First-principles data

FeH₆K₂Mg (P3̄m1, #164), non-spin-polarized by r²SCAN -> density 1.99 g/cm³, cohesive energy 2.51 eV/atom
GeS₂ (P4₂/nmc, #137), start: r²SCAN by G₀W₀@r2SCAN -> least direct gap by G0W0 from r2SCAN 2.92 eV, excess of the least direct gap over the band gap by G0W0 from r2SCAN 0.18 eV
CuF₅LiNi (C2/c, #15) by r2SCAN+U -> density 3.63 g/cm³, energy above competing phases 61 meV/atom
CsAs4O6Cl (P6/mmm) by r2SCAN+rVV10 -> net magnetic moment 0.0 μB/atom
CaVP2Se6 (P2/c) by r2SCAN+rVV10 -> largest atomic moment 2.33 μB, magnetisation 0.00 T, lead of parallel spins over the best other order -117 meV per magnetic atom
CaO₄SrTi (Ama2, #40) by r²SCAN -> volume 15 Å³/atom
Mg3ZrCu2Hg2 (P4mm) by r²SCAN -> density 7.92 g/cm³, cohesive energy 2.60 eV/atom, states at Fermi level 0.45 per eV per atom
LiLaP2Se6 (R3) by mBJ -> calculated band gap in mBJ 2.44 eV
Ir₄LaY (R3̄m, #166) by r²SCAN -> formation energy -0.8 eV/atom
Mn₂Si₂U (I4/mmm, #139) by r²SCAN -> net magnetic moment 0.0 μB/atom
ITl (F4̄3m, #216) by r2SCAN+rVV10 -> formation energy -0.5 eV/atom; vs lab value: ITl (Cmcm): formation enthalpy = -31.1 kcal/mol, or -0.674 eV/atom (298 K)
Cs4PtCN2 (P4/mmm), no spin by r²SCAN -> formation energy -0.3 eV/atom
CuLu₂O₆Ti (P2₁/c, #14) by r2SCAN+U -> net magnetic moment 0.0 μB/atom
V3Al (Fm-3m), element: N by GGA-PBE -> calculated band gap once filled with N 0.00 eV
CdI2-type Te₂V by GGA-PBEsol -> largest atomic moment 0.79 μB, magnetisation 0.00 T, size of the spin polarisation at Fermi level 0.0 %, lead of parallel spins over the best other order -6 meV per magnetic atom
BaHfSe₃ (Cmcm, #63) by r2SCAN+rVV10 -> formation energy -1.9 eV/atom
tetragonal LaNbO₄ by DD-r2SCANH with spin-orbit coupling -> calculated band gap 6.7 eV; vs lab value: LaNbO4 (monoclinic fergusonite, C2/c): band gap = 4.35 eV (powder, UV-vis diffuse reflectance)
RbPb2Br5 (I4/mcm) by HSEsol -> net magnetic moment 0.0 μB/atom
Cs2SiI6 (Fm-3m) by HSE06, on r2SCAN+rVV10's cells -> HSE06 gap's slope with pressure -230.3 meV per GPa
Br₆CuTi (P1̄, #2) by r2SCAN+rVV10 -> formation energy -0.9 eV/atom
LiV2O3(OH) (P21/m) by r2SCAN+U+rVV10 -> density 4.04 g/cm³, energy above competing phases 29 meV/atom
Tl3NbTe4 (I-43m) by HSE -> calculated band gap 1.9 eV
BaBr₆Th (C2/m, #12) by r2SCAN+rVV10 -> volume 34 Å³/atom
La₄Pt₃Si₂Te₂ (Imm2, #44) by GGA-PBE -> volume 25 Å³/atom